First-principles data

We ran DFT-LDA on AlYCaO4 (I4mm) and found that its calculated Eg^dir is 4.008 eV.
We ran PBE0@PBE on CdPb2I6 (P3m1) and found that its calculated Eg^dir is 3.496 eV.
We ran HSE03 on ZrTiO4 (P4/nbm) and found that its calculated Eg^dir is 4.371 eV. Measurements on ZrTiO4 (alloy, Pbcn) find a band gap of 3.65 eV (diffuse reflectance at room temperature).
We ran HSE03 on HgLa4SrSe8 (I-4) and found that its calculated Eg^dir is 0.969 eV.
When ordered Ca0.5Sr0.5TiO3 (Pmm2) (+1.5% uniaxial deformation along [100]) is calculated with r²SCANh, the calculated Eg^dir is 3.524 eV.
When ordered K0.5Li0.5O4I (R-3m) (at 7.5 gigapascals) is calculated with GLLB-SC, the calculated Eg^dir is 4.149 eV.
We ran HSE06@PBE on Ga5AlAs6 (P31m) and found that its calculated Eg^dir is 1.358 eV.
When Ca2PF (P-3m1) is calculated with PBE+D3(BJ), the calculated Eg^dir is 0.437 eV.
When GeHf2O6 (C2) (under biaxial strain of +3.6% in the (100) plane, other dimensions fixed) is calculated with GLLB-SC, the calculated Eg^dir is 8.060 eV.
When BiSbSeTe2 (C2/m) ((100) biaxial strain, ε = +0.8%) is calculated with PBEsol+D3(BJ) (remark: doubtful: the gap is so narrow that the bands may be crossed or inverted), the calculated Eg^dir is 0.016 eV.
When ordered In0.2Ga0.4Al0.4As (I-4m2) is calculated with HSE06+D3(BJ), the calculated Eg^dir is 1.495 eV.
When ordered Ge0.5Si0.5AsCl (C2) ((001) biaxial strain, ε = +1.5%) is calculated with DFT-LDA, the calculated Eg^dir is 0.715 eV.
We ran rev-vdW-DF2 on ordered GeS0.25Se0.5Te0.25 (Pm) (-0.5% uniaxial deformation along [010]) (remark: doubtful: the k-points may have missed a band edge, or a crossing of bands) and found that its calculated Eg^dir is 0.732 eV.
When InCoO3 (R32) (at 4 gigapascals) is calculated with HSE, the calculated Eg^dir is 3.856 eV.
When AlBN2 (R3m) ((0001) biaxial strain, ε = -1%) is calculated with GW (G₀W₀@PBE), the calculated Eg^dir is 5.495 eV.
We ran HSE06@PBE on Al3Ga3NP5 (Pmm2) and found that its calculated Eg^dir is 1.869 eV.
When GeSiN2O (Cm) (-1.5% biaxial strain in the (001) plane) is calculated with HSE03, the calculated Eg^dir is 5.313 eV.
We ran mBJ on Hf3SiO8 (P2/m) and found that its calculated Eg^dir is 4.705 eV.
We ran HSE06@PBE on antifluorite Li2Te (Fm-3m) and found that its calculated Eg^dir is 3.902 eV.
We ran HSE06@PBE on CaSrHf2O6 (Amm2) and found that its calculated Eg^dir is 5.943 eV.
When ordered In0.5Al0.5S0.75Se0.25 (Pm) ((010) biaxial strain, ε = +0.75%) is calculated with DFT-LDA, the calculated Eg^dir is 1.755 eV.
We ran GW (G₀W₀@PBE) on beta-HGaO2 and found that its calculated Eg^dir is 5.403 eV. In the lab, HGaO2 (α, orthorhombic, Pnma) shows an optical gap of 5.27 eV (direct allowed, sol-gel film on quartz annealed at 300 C, UV-VIS absorption).
When Ta2O5 (Pbam) is calculated with HSE06@PBE, the calculated Eg^dir is 4.824 eV. In the lab, Ta2O5 (Amm2) shows a band gap of 4.0 eV (powder, diffuse reflectance).
We ran PBE0@PBE on alpha-SnSe ((100) biaxial strain, ε = -0.8%) and found that its calculated Eg^dir is 1.644 eV. In experiments on unstrained SnSe (orthorhombic layered Pmcn, Pnma), the smallest direct gap is 1.05 eV (300 K, polarised white-light reflection/transmission).